Calculated properties

## YInAlSb3 (I4mm)
PET-OMAD-S (machine-learned potential) results
heat of formation: -0.3 eV atom⁻¹

## NiPt7 (P2/m), -2% biaxial strain parallel to (001)
DFT (PBEsol) results
net magnetization: 0.2 μB/atom

## SeTeW, atomically thin sheet
DFT-LDA results
remark: doubtful
CBM depth below vacuum: 4.1 eV

## Mn2CoPt (P4/mmm)
DFT (r2SCAN) results
electronic density of states near the Fermi level (within about 0.2 eV): 0.455 states/eV per atom
average vF: 3.924 10⁵ m/s
spin polarisation near the Fermi level: 61.32 %
max. atomic spin moment ms: 3.653 μB

## GeSi (P63mc)
DFT (PBEsol) results
remark: doubtful: the gap is so narrow that the bands may be inverted
hole effective mass mh* harmonically averaged over directions: 0.092 m_e

## O8TiZr3 (Pmm2)
DFT-LDA results
calculated lowest direct bandgap: 2.768 eV

## Pd3Ag3Sn2 (R-3m)
PET-OMat-S (machine-learned potential) results
remark: without LO-TO splitting
highest optical phonon frequency at Γ: 170 cm^-1

## Co5IrTi2 (Amm2)
DFT (PBEsol) results
volume: 12 A^3/atom

## AlGaIn2O6 (Cm), +1.5% biaxial strain parallel to (001)
PBE+D3 results
calculated E_gap: 1.9 eV

## Al2GaInN4 (Pm), +1% biaxial strain parallel to (001)
WC results
conduction-band effective mass: 0.20 m_e

## MnTe, atomically thin sheet, at the lattice parameters of CuTe
HSE03 results
calculated E_gap: 0.0 eV

## TiNF (F-43m), on the lattice of HfNF
rSCAN results
remark: without LO-TO splitting
highest optical phonon frequency at Γ: 442 cm^-1

## AgCd2InSe4 (P1), at the lattice parameters of AgZn2InSe4
DFT (PBE) results
remark: doubtful: the cells may differ in a second way, such as a distortion that only some of them made, so their differences needn't come from the stated change
mean NN distance: 2.558 angstrom
average Cd-site bond length (4 nearest neighbors): 2.604 angstrom

## orthorhombic H2NNa, uniaxial [001] strain of +4.5%, laterally clamped
mBJ results
conduction-band effective mass: 0.63 m_e

## Al2Ga2In3P7 (R3m), +1.2% biaxial strain parallel to (10-10)
DFT-LDA results
calculated lowest direct bandgap: 0.787 eV

## AlBN2 (P3m1), -1% biaxial strain parallel to (0001)
DFT (PBEsol) results
ε⊥ (normal to the (0001) plane): 0.355 %

## CuGeIn2O6 (P-6m2), +2.4% biaxial (0001) strain at constant perpendicular cell length
DFT (PBEsol) results
electronic density of states near the Fermi level (within about 0.2 eV): 0.127 states/eV per atom
spin polarisation near the Fermi level: 7.09 %
max. atomic spin moment ms: 0.626 μB
E_strained − E_unstrained: 13.75 meV/atom
mean in-plane normal stress in the tension-positive convention: 7.845 GPa

## BiO6Sr2Ta (Pmm2)
DFT (r2SCAN) results
conduction-band effective mass: 2.09 m_e

## Ga6GeNi16Zr6 (Fm-3m)
DFT (PBE) results
max. atomic spin moment ms: 0.000 μB

## tetragonal HfO2, +3% axial strain in the [001] direction
DFT-LDA results
volume: 11 A^3/atom
experiment: unstrained HfO2 (P21/c): volume 11.53 Å³/atom (diffraction)

## La3Mn2O7 (Cmcm)
DFT (r2SCAN) results
net magnetization: 0.8 μB/atom

## matlockite (PbFCl) (P4/nmm), -2.25% biaxial strain in the (001) plane
DFT (PBEsol) results
lattice parameter along the a axis: 3.970 angstrom
c-axis length: 7.406 angstrom
calculated density: 7.445 g/cm^3
mean NN distance: 2.676 angstrom
minimum distance from Cl to its nearest neighbors: 3.014 angstrom
maximum distance from Cl to its first-shell neighbors: 3.535 angstrom
experiment: unstrained PbFCl (tetragonal, P4/nmm): density 7.05 g/cm³ (298 K); unstrained PbFCl (matlockite, P4/nmm): a = 4.106, c = 7.23 Å (299 K, X-ray diffraction)

## cubic AsB
DFT (PBE) results
heat of formation: 0.0 eV atom⁻¹

## Ga2InScSe6 (P-3m1)
DFT (PBEsol) results
heat of formation: -0.7 eV atom⁻¹